compound, symmetry, case, theory, remark, result, experimental value
SrInGeH, "P3m1, #156", -, hybrid DFT (HSE06), -, theoretical widest gap near the Fermi level 0.946 eV; theoretical gap between filled and empty levels 0.946 eV, -
TlMnAlF6 (thallium manganese aluminum fluoride), "P312, #149", "neutral Tl self-interstitial (Tl_i), 27-atom cell", r²SCAN+rVV10, -, net spin moment of the cell 16 μB; largest spin moment on one atom 4.426 μB, -
PdTl2F6, P-3m1, "(10-10) surface, 10.2 Å film", DFT (PBEsol), -, surface energy 0.14 J/m², -
Cs2MgI4 (cesium magnesium iodide), "I4/mmm, #139", "(1 0 0) slab, 8.7 Å film", TASK, -, electron affinity 0.63 eV, -
monoclinic wolframite scandium niobate, -, "Hf atom occupying a Sc lattice site (Hf_Sc), 1 in 4", hybrid DFT (HSE06), doubtful: it includes the strain energy of another functional's geometry, substitution energy 1.27 eV, -
Sc4S, R-3m, -, DFT (PBEsol), -, volume 21.9 Å³ per atom, -
Y-Ru-Au compound Y3Ru2Au, "P4/mmm, #123", "(1 1 0) slab, 7.2 Å film", HISS, -, work function 3.67 eV, -
AuTlS2 (gold thallium sulfide), "P4/mbm, #127", "Ag atom occupying an Au lattice site (Ag_Au), 1 in 8", TM, doubtful: it includes the strain energy of another functional's geometry, substitution energy 0.49 eV, -
Ca-Ag compound Ca2Ag, "Pnma, #62", -, DFT (LDA), doubtful: it includes the strain energy of another functional's geometry, formation energy -0.19 eV per atom, -
LiZrCoGe (lithium zirconium cobalt germanide), "F-43m, #216", "neutral Ge on the Li site (Ge_Li), 32-atom cell", TM, -, net spin moment of the cell 1 μB; largest spin moment on one atom 0.158 μB, -
CaTi2In4, I4/mmm, -, DFT (r2SCAN), -, formation energy -0.34 eV per atom, -
gadolinium cuprate, "I4/mmm, #139", "(1 0 0) slab, 3.9 Å film", DFT (PBEsol), -, density of states within about 0.2 eV of the Fermi level 0.232 states/eV per atom; largest spin moment on one atom 6.707 μB, -
La-Rh-Al compound LaRhAl11, "P-1, #2", "neutral La on the Al site (La_Al) (next to 12 Al, 1 La and 1 Rh), 26-atom cell, from the pure elements", r²SCAN-L, doubtful: it includes the strain energy of another functional's geometry, formation energy 0.42 eV, -
Hf2Rh, Fd-3m, -, DFT (r2SCAN), -, formation energy -0.64 eV per atom, "formation enthalpy -201 kJ/mol, or -0.693 eV per atom (give or take 0.016)"
Hf-Ta-Pt compound Hf2TaPt9, "P4/mmm, #123", "Zr atom occupying a Hf lattice site (Zr_Hf), 1 in 4", DFT (PBEsol), -, density of states within about 0.4 eV of the Fermi level 0.636 states/eV per atom, -
half-Heusler HoPdBi, -, -, PBEsol+SOC, -, "density of states within about 0.2 eV of the Fermi level 1.288 states/eV per atom; largest spin moment on one atom 3.491 μB; largest orbital moment on one atom, in size 3.764 μB", -
Ti-Co compound TiCo, "Cmcm, #63", "(0 0 1) slab, 4.0 Å film", HSE12, -, density of states within about 0.2 eV of the Fermi level 0.442 states/eV per atom, -
Sr-La-Au-In compound SrLaAuIn, "F-43m, #216", "Ba atom occupying a La lattice site (Ba_La), 1 in 8", r²SCAN+SOC, -, density of states within about 0.4 eV of the Fermi level 0.642 states/eV per atom, -
Ba-Mg-Bi compound Ba2MgBi2, "Ibam, #72", -, DFT (r2SCAN), -, volume 39.8 Å³ per atom, -
HgZn3O4 (mercury zinc oxide), "Pmn2_1, #31", "N atom occupying an O lattice site (N_O) (site 2 of 3), 1 in 16", HLE17, -, net spin moment of the cell 1.001 μB; largest spin moment on one atom 0.554 μB, -
LaSO, "Cmce, #64", "(1 1 0) slab, 10.7 Å film", r²SCAN+D4, -, ionization energy 3.81 eV, -
ScRhAs (scandium rhodium arsenide), "P-62m, #189", "(10-10) slab, 22.7 Å film", MS0, -, work function 3.48 eV, -
MnCr2TiSe6 (manganese chromium titanium selenide), "R3, #146", -, B3PW91, -, theoretical widest gap near the Fermi level 0.937 eV; theoretical gap between filled and empty levels 0.937 eV; largest spin moment on one atom 4.348 μB, -
Rh-Mg-Ga compound Rh3Mg2Ga, "P4/mmm, #123", -, hybrid DFT (HSE06), -, volume 14.2 Å³ per atom, -